[MACE-MPA-0 (machine-learned potential)] CoVS4 (space group Cmmm) (remark: without LO-TO splitting): maximum zone-center phonon frequency (no LO-TO splitting) = 360 cm⁻¹
[GGA-PBEsol] CrIr3 (space group Pm-3m) (remark: without LO-TO splitting): maximum zone-center phonon frequency (no LO-TO splitting) = 187 cm⁻¹
[PET-OMAD-S (machine-learned potential)] monoclinic WHfO₅ (space group Cm) (remark: without LO-TO splitting): maximum zone-center phonon frequency (no LO-TO splitting) = 898 cm⁻¹
[SevenNet-l3i5 (machine-learned potential)] cubic AlIr (space group Pm3̄m), with the lattice vectors of FeAl (remark: without LO-TO splitting): maximum zone-center phonon frequency (no LO-TO splitting) = 379 cm⁻¹
[GGA-PBEsol] hexagonal ordered Si₀.₅Ge₀.₅ (space group P6̄m2), +1% uniaxial deformation along [112̄0] (remark: without LO-TO splitting): maximum zone-center phonon frequency (no LO-TO splitting) = 461 cm⁻¹; vs experiment: Si0.5Ge0.5 (diamond-type random alloy, Fd-3m): highest zone-centre phonon = 490 cm⁻¹ (film, 300 K, Raman scattering)
[PBE+D3(BJ)] 1T-SnSe2 (space group P-3m1) (remark: without LO-TO splitting): maximum zone-center phonon frequency (no LO-TO splitting) = 240 cm⁻¹
[EAM (force field)] hexagonal AlCu (space group P6̄m2) (remark: without LO-TO splitting): maximum zone-center phonon frequency (no LO-TO splitting) = 305 cm⁻¹
[GGA-PBE] α-Al₂S₃, under biaxial strain of -1% in the (0001) plane (remark: without LO-TO splitting): maximum zone-center phonon frequency (no LO-TO splitting) = 487 cm⁻¹
[GGA-PBEsol] FeSi-type RuGe, under biaxial strain of +0.75% in the (001) plane (remark: without LO-TO splitting): maximum zone-center phonon frequency (no LO-TO splitting) = 300 cm⁻¹
[GGA-PBEsol] MoSeTe, sheet, in-plane strain: +2%, biaxial (remark: without LO-TO splitting): maximum zone-center phonon frequency (no LO-TO splitting) = 321 cm⁻¹
[r²SCAN] tetragonal VGaMg₂P₄ (space group I4̄) (remark: without LO-TO splitting): maximum zone-center phonon frequency (no LO-TO splitting) = 418 cm⁻¹
[EAM (force field)] monoclinic Al₇Ni (space group C2/m) (remark: without LO-TO splitting): maximum zone-center phonon frequency (no LO-TO splitting) = 390 cm⁻¹
[GGA-PBE] BiSbTe₃, sheet (remark: without LO-TO splitting): maximum zone-center phonon frequency (no LO-TO splitting) = 157 cm⁻¹
[GGA-PBE] anatase TiO₂ (space group I4₁/amd), under biaxial strain of +1.2% in the (001) plane (remark: without LO-TO splitting): maximum zone-center phonon frequency (no LO-TO splitting) = 576 cm⁻¹; vs experiment: unstrained TiO2 (anatase, I41/amd): highest zone-centre phonon = 639 cm⁻¹ (powder, Raman)
[DFT-LDA] SnS, sheet, in-plane strain: +3%, biaxial (remark: without LO-TO splitting): maximum zone-center phonon frequency (no LO-TO splitting) = 307 cm⁻¹
[PBE+D3(BJ)] GaAl2BN4 (space group P-6m2) (remark: without LO-TO splitting): maximum zone-center phonon frequency (no LO-TO splitting) = 966 cm⁻¹